chalcostibite CuS2Sb was studied in RPBE, where its a-axis lattice constant equals 6.230 Å, its b-axis length equals 3.881 Å and its cell length c equals 14.818 Å. Experiment gives it a = 6.016, b = 3.797, c = 14.499 Å (powder XRD, on the paper's own axes).